First-principles data

1. AlGaSbAs (Cm, #8): r2SCAN theoretical density 4.686 g cm⁻³, mean nearest-neighbor separation 2.512 Å, unit cell dimension a 13.91 Å, b 4.188 Å, c lattice constant 7.249 Å, lattice angle β of the conventional cell 100.0 degrees
2. Ru₂Co₂PdNi₃ (Pmm2, #25): PBEsol theoretical density 10.67 g cm⁻³, mean nearest-neighbor separation 2.508 Å, unit cell dimension a 3.621 Å, b 3.663 Å, c lattice constant 7.071 Å, average nearest-neighbor distance at the 12-coordinate Ru site 2.551 Å
3. silicon carbide (SiC) (Amm2, #38): PBE theoretical density 3.007 g cm⁻³, mean nearest-neighbor separation 1.863 Å, unit cell dimension a 2.960 Å, b 6.515 Å, c lattice constant 9.185 Å, average nearest-neighbor distance at the 4-coordinate C site 1.856 Å; vs experimental value: SiC (moissanite (hexagonal), P63mc): density 3.2 g/cm³
4. NaBaHfBiO6 (F-43m): r2SCAN theoretical density 7.495 g cm⁻³, mean nearest-neighbor separation 2.240 Å, unit cell dimension a 8.294 Å, average nearest-neighbor distance at the 6-coordinate Hf site 2.064 Å
5. hafnium ditelluride (HfTe₂) (P-3m1, #164): PBE+D3(BJ) theoretical density 8.406 g cm⁻³, mean nearest-neighbor separation 2.870 Å, unit cell dimension a 3.883 Å, c lattice constant 6.561 Å, average nearest-neighbor distance at the 3-coordinate Te site 2.870 Å; vs experimental value: a = 3.949, c = 6.651 Å (octahedral, metal-rich sample)
6. MgZn₄O₅ (P6₃mc, #186): PBEsol theoretical density 5.122 g cm⁻³, mean nearest-neighbor separation 1.973 Å, unit cell dimension a 3.248 Å, c lattice constant 25.95 Å
7. Al₂SiO₅ (Cmcm, #63): PBE theoretical density 3.531 g cm⁻³, mean nearest-neighbor separation 1.795 Å, unit cell dimension a 3.574 Å, b 9.296 Å, c lattice constant 9.175 Å, minimum Al–neighbor distance d_min 1.831 Å; vs experimental value: Al2SiO5 (andalusite, Pnnm): density 3.145 g/cm³ (single crystal, 298 K)
8. InAlO₃ (Cm, #8): PBEsol theoretical density 5.674 g cm⁻³, mean nearest-neighbor separation 1.898 Å, unit cell dimension a 12.04 Å, b 3.137 Å, c lattice constant 5.915 Å, lattice angle β of the conventional cell 96.01 degrees
9. 1T-palladium disulfide: rev-vdW-DF2 theoretical density 5.508 g cm⁻³, mean nearest-neighbor separation 2.409 Å, unit cell dimension a 3.587 Å, c lattice constant 4.613 Å, average nearest-neighbor distance at the 3-coordinate S site 2.409 Å; vs experimental value: PdS2 (Pbca): density 4.91 g/cm³
10. NbWCN (Pmm2): PBE theoretical density 11.69 g cm⁻³, mean nearest-neighbor separation 2.214 Å, unit cell dimension a 2.862 Å, b 2.946 Å, c lattice constant 5.102 Å, average nearest-neighbor distance at the 6-coordinate Nb site 2.234 Å
11. Nb₄TaC₂N₃ (P-6m2, #187): PBE theoretical density 9.188 g cm⁻³, mean nearest-neighbor separation 2.229 Å, unit cell dimension a 2.998 Å, c lattice constant 14.37 Å, average nearest-neighbor distance at the 6-coordinate Ta site 2.271 Å
12. Au₄ZrS₄ (I-42m, #121): PBE theoretical density 7.985 g cm⁻³, mean nearest-neighbor separation 2.522 Å, unit cell dimension a 5.983 Å, c lattice constant 11.70 Å, average nearest-neighbor distance at the 4-coordinate Zr site 2.506 Å
13. TlGaSSe (P-6m2, #187): r2SCAN+D3(BJ) theoretical density 6.114 g cm⁻³, mean nearest-neighbor separation 2.517 Å, unit cell dimension a 3.855 Å, c lattice constant 16.25 Å, average nearest-neighbor distance at the 4-coordinate Tl site 2.636 Å
14. orthorhombic iron ditelluride: PBEsol theoretical density 8.453 g cm⁻³, mean nearest-neighbor separation 2.515 Å, unit cell dimension a 5.173 Å, b 6.161 Å, c lattice constant 3.835 Å, average nearest-neighbor distance at the 4-coordinate Te site 2.623 Å; vs experimental value: density 8.094 g/cm³ (300 K), a = 5.26 Å (ε, oP6, on the paper's own axes)
15. HfReS₂Se₂ (P3m1, #156): PBE+D3(BJ) theoretical density 7.927 g cm⁻³, mean nearest-neighbor separation 2.511 Å, unit cell dimension a 3.430 Å, c lattice constant 12.07 Å, average nearest-neighbor distance at the 6-coordinate Hf site 2.587 Å
16. germanium antimonide (GeSb) (Pm-3m, #221): r2SCAN theoretical density 7.123 g cm⁻³, mean nearest-neighbor separation 3.088 Å, unit cell dimension a 3.565 Å, average nearest-neighbor distance at the 8-coordinate Ge site 3.088 Å
17. TiTaCSi (R3m, #160): r2SCAN theoretical density 8.255 g cm⁻³, mean nearest-neighbor separation 2.286 Å, unit cell dimension a 3.072 Å, c lattice constant 19.86 Å, average nearest-neighbor distance at the 3-coordinate Ti site 2.105 Å
18. Ba₂HgMgO₄ (P4/mmm, #123): PBEsol theoretical density 6.404 g cm⁻³, mean nearest-neighbor separation 2.172 Å, unit cell dimension a 4.038 Å, c lattice constant 8.959 Å, average nearest-neighbor distance at the 4-coordinate Mg site 2.019 Å
19. Li₂TlPb (Fm-3m, #225): PBE theoretical density 8.064 g cm⁻³, mean nearest-neighbor separation 3.053 Å, unit cell dimension a 7.050 Å, average nearest-neighbor distance at the 8-coordinate Tl site 3.053 Å
20. GdGaAl₂O₆ (R3, #146): PBE theoretical density 6.001 g cm⁻³, mean nearest-neighbor separation 1.957 Å, unit cell dimension a 5.179 Å, c lattice constant 13.47 Å, average nearest-neighbor distance at the 6-coordinate Gd site 2.362 Å
21. VPtSi (F-43m): PBEsol theoretical density 9.531 g cm⁻³, mean nearest-neighbor separation 2.494 Å, unit cell dimension a 5.759 Å, average nearest-neighbor distance at the 8-coordinate Pt site 2.494 Å
22. Sn6Pb5Si (P1): PBE theoretical density 6.451 g cm⁻³, mean nearest-neighbor separation 2.849 Å, unit cell dimension a 4.718 Å, b 8.262 Å, c lattice constant 12.64 Å, average nearest-neighbor distance at the 4-coordinate Pb site 2.972 Å
23. Y3InN4 (Pm-3m): LDA theoretical density 6.653 g cm⁻³, mean nearest-neighbor separation 2.390 Å, unit cell dimension a 4.780 Å, average nearest-neighbor distance at the 6-coordinate Y site 2.390 Å
24. Pb2ZrTiSe6 (Cm): PBEsol theoretical density 6.232 g cm⁻³, mean nearest-neighbor separation 2.537 Å, unit cell dimension a 10.56 Å, b 10.09 Å, c lattice constant 5.137 Å, lattice angle β of the conventional cell 90.78 degrees
25. ε-FeSi (P213): PBE theoretical density 6.335 g cm⁻³, mean nearest-neighbor separation 2.275 Å, unit cell dimension a 4.448 Å, average nearest-neighbor distance at the 13-coordinate Fe site 2.544 Å; vs experimental value: density 5.95 g/cm³ (fersilicite), a = 4.489 Å (B20, 298 K)
26. double perovskite Ba₂LuNbO₆: PBE theoretical density 7.038 g cm⁻³, mean nearest-neighbor separation 2.224 Å, unit cell dimension a 8.447 Å, average nearest-neighbor distance at the 6-coordinate Lu site 2.216 Å
27. WTeO₆ (P4mm, #99): PBE (remark: doubtful) theoretical density 6.053 g cm⁻³, unit cell dimension a 5.380 Å, c lattice constant 3.861 Å, average nearest-neighbor distance at the 5-coordinate Te site 1.914 Å
28. In₂GaP₃ (Cm, #8), Cm-type ordering: LDA theoretical density 4.721 g cm⁻³, mean nearest-neighbor separation 2.412 Å, unit cell dimension a 6.960 Å, b 12.06 Å, c lattice constant 6.971 Å, lattice angle β of the conventional cell 109.4 degrees
29. CsRbBiTlCl₆ (F-43m, #216): PBEsol theoretical density 3.921 g cm⁻³, mean nearest-neighbor separation 2.972 Å, unit cell dimension a 11.27 Å, average nearest-neighbor distance at the 6-coordinate Bi site 2.686 Å
30. 2H-copper scandium oxide (P6₃/mmc, #194): PBE theoretical density 4.479 g cm⁻³, mean nearest-neighbor separation 1.912 Å, unit cell dimension a 3.244 Å, c lattice constant 11.43 Å, average nearest-neighbor distance at the 6-coordinate Sc site 2.132 Å; vs experimental value: a = 3.218, c = 11.405 Å (250 K, diffraction)
31. TiTaO₄ (Cmmm, #65): PBE theoretical density 7.071 g cm⁻³, mean nearest-neighbor separation 2.018 Å, unit cell dimension a 6.678 Å, b 6.814 Å, c lattice constant 3.022 Å, average nearest-neighbor distance at the 6-coordinate Ta site 2.025 Å
32. CaPd₂P₂ (I4/mmm, #139): PBE theoretical density 6.156 g cm⁻³, mean nearest-neighbor separation 2.499 Å, unit cell dimension a 4.187 Å, c lattice constant 9.690 Å, average nearest-neighbor distance at the 5-coordinate P site 2.421 Å; vs experimental value: a = 4.147 Å (ThCr2Si2 type, X-ray powder diffraction)